Computed values

Formula, Space group, Functional, Conduction-band effective mass [m_0], observed
indium monoselenide (InSe), No. 160, PBE+D3(BJ), 0.07, "electron mass = 0.138 m_e (gamma polytype, rhombohedral, in the basal plane, cyclotron mass measurement)"
InGaAl₆B₄As₁₂, No. 1, PBEsol, 0.12, -